DFT results

Calculations on GeSSe [C2] (I212121 order) with DFT-HSE06 yield a calculated band-gap energy of 2.64 eV.
Measurements on unstrained GeSe (Pnma) find a band gap of 1.2 eV (optical). Calculations on orthorhombic GeSe (under biaxial strain of -2.4% in the (100) plane, other dimensions fixed) with HSE06@PBE yield a calculated band-gap energy of 0.56 eV.
In the lab, unstrained SeZn (zincblende, F-43m) shows a band gap of 2.82 eV (0 K). With PBE+D3(BJ), we obtain for SeZn ((111)-plane biaxial strain: +1%) a calculated band-gap energy of 1.22 eV.
Calculations on HfO6Si2 [C222, No. 21] with DFT-PBE yield a calculated band-gap energy of 5.11 eV.
Calculations on Al2Ga2Pd7 [P-6m2, No. 187] (cell parameters taken from Ni7Al2Ga2) with DFT-PBEsol yield a calculated band-gap energy of 0.00 eV.
With DFT-r2SCAN, we obtain for Ba4O12SnZr3 [P4/mmm, No. 123] ((001)-plane biaxial strain: +1%) a calculated band-gap energy of 3.38 eV.
With GW (G0W0 from LDA), we obtain for HfO4Zr [P-4m2, No. 115] a calculated band-gap energy of 6.11 eV.
With GFN1-xTB (tight binding), we obtain for MoS8TaW2 [Pmm2, No. 25] (strained +2.25% in shear between [100] and [001]) a calculated band-gap energy of 0.00 eV.
With DFT-PBE, we obtain for Si11Sn5 [Pm, No. 6] a calculated band-gap energy of 0.00 eV.
With PBE0, we obtain for Al2O6SrTi [R32, No. 155] (at 1.5 gigapascals) a calculated band-gap energy of 3.83 eV.
Experimentally, unstrained ClFPb (P4/nmm) has a band gap of 5.2 eV (single crystal, reflection spectroscopy). With DFT-HSE06, we obtain for ClFPb [P6_3/mmc, No. 194] (-0.5% axial strain in the [0001] direction) a calculated band-gap energy of 4.54 eV.
Calculations on CrMo7N8 [P3m1, No. 156] ((0001)-plane biaxial strain: +2.4%) with BLYP yield a calculated band-gap energy of 0.00 eV.
Experimentally, unstrained Cl6Cs2LiY (Fm-3m) has a band gap of 7.5 eV (estimate from optical spectroscopy). Calculations on CLYC (Cl6Cs2LiY) ((110)-plane biaxial strain: -1%) with HSE06@PBE yield a calculated band-gap energy of 6.52 eV.
Calculations on CoLi7Mn4O12 [C2, No. 5] (under biaxial strain of +2% in the (001) plane, other dimensions fixed) with DFT (LDA) (remark: not the ground state) yield a calculated band-gap energy of 0.00 eV.
With DFT-PBE, we obtain for MgMnSe2 [Cm, No. 8] ((001)-plane biaxial strain: +1.5%) a calculated band-gap energy of 0.96 eV.
With GW (G0W0 from PBEsol), we obtain for Hf2O8SiTi [I-4m2, No. 119] a calculated band-gap energy of 6.20 eV.